Calculated properties

Within vdW-DF2, rhombohedral Zr$_2$V$_3$Mo$_2$ (space group R$\bar{3}$m) is found to have a density of states within about 0.2 eV of the Fermi energy of 1.394 states/eV per atom.
Within SevenNet-l3i5 (machine-learned potential), tetragonal LuCu$_2$O$_4$ (space group I4$_1$/a) (+2% uniaxial strain along [001], other dimensions held) is found to have an energy difference ΔE with respect to the unstrained lattice of 4.631 meV atom⁻¹ and a tension-positive uniaxial stress of 6.755 GPa.
tetragonal Zr$_5$Te$_4$ (space group I4/m) (+0.8% biaxial strain in the (001) plane) was studied in DFT (PBEsol), where its density of states within about 0.2 eV of the Fermi energy equals 0.617 states/eV per atom, its energy difference ΔE with respect to the unstrained lattice equals 1.311 meV atom⁻¹ and its average in-plane stress (tensile positive) equals 1.010 GPa.
Within r2SCAN meta-GGA, Ti2SiGe3 (space group C2) is found to have a cell volume per atom of 15 Å³ per atom.
rhombohedral Mo$_3$MnSe$_8$ (space group R$\bar{3}$m) was studied in rev-vdW-DF2, where its density of states within about 0.4 eV of the Fermi energy equals 0.575 states/eV per atom, its degree of spin polarisation around E$_F$ equals 26.56 % and its maximum local spin moment equals 2.374 Bohr magnetons.
Within DFT (PBEsol), tetragonal CaLiBi (space group P4/nmm) is found to have a heat of formation of -0.8 eV atom⁻¹.
tetragonal HfVF$_6$ (space group I4/mmm) was studied in DFT (PBEsol), where its cell volume per atom equals 16 Å³ per atom. As measured, HfVF6 (Fm-3m) has a volume of 16.25 Å³/atom (diffraction).
Within BEEF-vdW, La2Ag3Pd (space group Pmm2) (on the lattice of La2Ag3Ni) is found to have a density of states within about 0.2 eV of the Fermi energy of 0.806 states/eV per atom.
Within r2SCAN meta-GGA, monoclinic Ca$_2$Si$_3$O$_8$ (space group C2/m) (+0.5% biaxial strain in the (001) plane) is found to have a median of the energy distribution of optical transitions of 13.12 eV, an energy difference ΔE with respect to the unstrained lattice of 0.288 meV atom⁻¹ and an average in-plane stress (tensile positive) of 1.204 GPa.
Within r2SCAN meta-GGA, triclinic C$_{14}$H$_{10}$N$_4$O$_4$ (space group P$\bar{1}$) (-2.4% uniaxial strain along [100]) is found to have a calculated smallest direct gap of 2.787 eV.
Within DFT (PBEsol), rhombohedral Sc$_2$YS (space group R$\bar{3}$m) is found to have a lowest zone-centre optic mode frequency (negative when imaginary) of 73.69 cm⁻¹.
Within DFT (PBEsol), rhombohedral GeTeF$_6$ (space group R$\bar{3}$) (at 10 GPa) is found to have a cell volume per atom of 13 Å³ per atom.
Within r2SCAN+D3(BJ), C12H12Br2Cl2AgN2 (space group #2) is found to have a heat of formation of -0.1 eV atom⁻¹.
monoclinic As$_2$Sb$_2$Se$_3$Te$_3$ (space group Pm) was studied in r2SCAN meta-GGA, where its average distance from the As site to its 6 nearest neighbors equals 2.953 Å.
Within PET-MAD-S 1.6+D3(BJ) (machine-learned potential), CsLaCdTe3 (space group Cmcm) is found to have a cell volume per atom of 39 Å³ per atom. Measurements on it find a volume of 39.28 Å³/atom (293 K, diffraction).
Within OFR2, orthorhombic C$_3$H$_3$BrO$_2$ (space group Cmc2$_1$) (at 1 GPa) is found to have a lowest photon energy hν with α ≥ 10 μm⁻¹ of 2.995 eV, an optical reflectivity at a wavelength of 589 nm of 12.58 %, a n(589 nm) of 2.099, an extinction coefficient at 589 nm of 0.000, a n(193 nm) of 1.359 and an extinction coefficient at 193 nm of 0.415.